First-principles data

Li2SrSe2 (space group P-3m1) | WC | electron effective mass: 0.61 m_e
Li2ZnGeS4 (space group Aem2) | DFT-PBEsol (remark: doubtful) | electron effective mass: 0.76 m_e
3R-InAgO2, shear strain of +3.38% between the [1-100] and [11-20] directions | SCAN+rVV10 | electron effective mass: 0.31 m_e
strontium titanium oxide (SrTiO3) (space group I4/m) | LAK (remark: doubtful) | electron effective mass: 2.77 m_e [experiment: SrTiO3 (Pm-3m): electron mass = 1.8 mₑ (roughly, a density-of-states mass, at light doping, below 9 K, from the electronic specific heat, on Nb-doped single crystals)]
hexagonal zinc metatitanate, under uniaxial strain of +1% in the [0001] direction, other dimensions fixed | DFT-PBEsol (remark: doubtful) | electron effective mass: 3.09 m_e
ordered AlP0.2Sb0.8 (space group I-4) | optB88-vdW (remark: doubtful) | electron effective mass: 0.35 m_e
ScBr2I (space group C2/m), +2.4% equibiaxial strain in (001), other strain components zero | r2SCAN+D3(BJ) (remark: doubtful) | electron effective mass: 1.55 m_e
Tl2SeCl4Br2 (space group I4/mmm), biaxial ε∥ = +1.5%, (001) plane | DFT-PBEsol | electron effective mass: 0.43 m_e
HfTeHI (space group R3m) | rVV10 | electron effective mass: 0.50 m_e
C6H18AlCl3N2 (space group Pnma) | r2SCAN+D4 | electron effective mass: 1.15 m_e
CdPb4Se3Te2 (space group Cm) | r2SCAN+rVV10 | electron effective mass: 0.17 m_e
C6H8O4 (space group P1), at 4 GPa | DFT (LDA) (remark: doubtful) | electron effective mass: 2.45 m_e
MnAt2 (space group C2/m) | HSE06+D3(BJ) | electron effective mass: 0.19 m_e
B6Sb (space group R-3m) | DFT-PBEsol | electron effective mass: 0.22 m_e
ordered Zr0.5Ti0.5GeO4 (space group I-4), biaxial ε∥ = +1.2%, (001) plane | mBJ (remark: doubtful) | electron effective mass: 4.79 m_e
YLuO3 (space group Pnma) | DFT-PBEsol | electron effective mass: 0.44 m_e
copper(I) dicyanamide (CuC2N3) (space group Cmcm), uniaxial strain ∥ [001]: -2% | HSE06+D3 | electron effective mass: 0.46 m_e
CSe2 (space group P42/mnm) | optB86b-vdW | electron effective mass: 1.25 m_e
ordered K0.5Na0.5SrCl3 (space group R3), under uniaxial strain of +2.25% in the [11-20] direction, other dimensions fixed | PBEsol+D3(BJ) | electron effective mass: 0.43 m_e
C11H7N (space group P21), biaxial ε∥ = +1.5%, (001) plane | r2SCAN+D3(BJ) | electron effective mass: 3.23 m_e
BeO (space group P42/mnm), +3% biaxial strain in the (100) plane | SCAN | electron effective mass: 0.56 m_e
C16H11BrO (space group P1) | TM (remark: doubtful) | electron effective mass: 5.74 m_e
ordered GaSi0.5Ge0.5O3 (space group P31m), at 9 GPa | DFT-PBEsol | electron effective mass: 0.36 m_e
Ca2Hf2ZrO8 (space group C2/m) | DFT-PBEsol | electron effective mass: 0.97 m_e